With PBE+U, we obtain for NiMn₂Li₃O₆ (C2/m) a volume of 9.1 Å3/atom.
With DFT-PBE, we obtain for ordered Zr₀.₂₅Ti₀.₇₅Si₂ (C222) (under biaxial strain of +0.5% in the (001) plane) a volume of 14.9 Å3/atom.
When CdS (F-43m) is measured, the volume is 24.81 Å³/atom (diffraction). With PET-OMat-S+D3(BJ) (machine-learned potential), we obtain for cubic cadmium(II) sulfide (F4̄3m) a volume of 25.2 Å3/atom.
Calculations on ordered Sn₀.₂₅Si₀.₇₅C (P4̄3m) with DFT-PBE yield a volume of 11.8 Å3/atom.
Calculations on In₃PAs₂ (C222) with DFT (LDA) yield a volume of 26.9 Å3/atom.
With PET-OMat-S (machine-learned potential), we obtain for ordered Si₀.₅Ge₀.₅ (R3̄m) (+1% [112̄0] uniaxial strain) a volume of 22.1 Å3/atom.
With PBEsol+D3(BJ), we obtain for ordered Ba₀.₅Sr₀.₅O (R3̄m) (under biaxial strain of -1.5% in the (0001) plane) a volume of 17.8 Å3/atom.
Calculations on CuZnO2 (P-4m2) with DFT-PBE yield a volume of 12.0 Å3/atom.
With DFT-PBEsol, we obtain for MnFe2Al (I4/mmm) a volume of 10.9 Å3/atom.
With DFT-PBEsol, we obtain for Ga₄Pt₄YLa (P4mm) (under biaxial strain of -2% in the (001) plane) a volume of 18.2 Å3/atom.
With DFT-PBEsol, we obtain for Co₃PtRu₂Ta₂ (C2/m) a volume of 13.2 Å3/atom.
Measurements on RbBr (Fm-3m) at ambient pressure find a volume of 40.65 Å³/atom (diffraction). Calculations on B1 rubidium bromide (under 3 GPa pressure) with revTPSS yield a volume of 36.3 Å3/atom.
Calculations on MnPdBO₄ (Pnma) with PBE+U yield a volume of 13.7 Å3/atom.
Calculations on Li₆S₂HI (C2) (under biaxial strain of +1.5% in the (001) plane) with DFT-PBEsol yield a volume of 18.3 Å3/atom.
Calculations on ordered Mg₀.₇₅Zn₀.₂₅S (P4/mmm) with PBE+D3 yield a volume of 17.2 Å3/atom.
Calculations on ZnSnO3 (R3c) (+2% biaxial strain in the (0001) plane) with DFT-PBE yield a volume of 12.0 Å3/atom.
Calculations on ordered Ga₀.₅Al₀.₅As (Cm) (P1-ordered) with DFT-PBE yield a volume of 23.6 Å3/atom.
With DFT-PBEsol, we obtain for GaSc₅YN₇ (Cm) a volume of 11.5 Å3/atom.
Calculations on PdNi (P6₃/mmc) with DFT-PBE yield a volume of 13.4 Å3/atom.
With PET-MAD-S 1.6 (machine-learned potential), we obtain for SnSi₃C₂Ge₂ (P3m1) (under biaxial strain of +1% in the (0001) plane) a volume of 17.1 Å3/atom.
Calculations on Ni₃PtFe₄ (Cmmm) (+2% [010] uniaxial strain) with MACE-MPA-0 (machine-learned potential) yield a volume of 12.2 Å3/atom.
Calculations on Al₂In (I4/mmm) with DFT-PBEsol yield a volume of 19.4 Å3/atom.
With SevenNet-0 (machine-learned potential), we obtain for Cr2Tl (I4/mmm) (+0.5% uniaxial strain along [001]) a volume of 16.2 Å3/atom.
With MACE-MPA-0 (machine-learned potential), we obtain for HfTaC₂ (P4/mmm) a volume of 11.8 Å3/atom.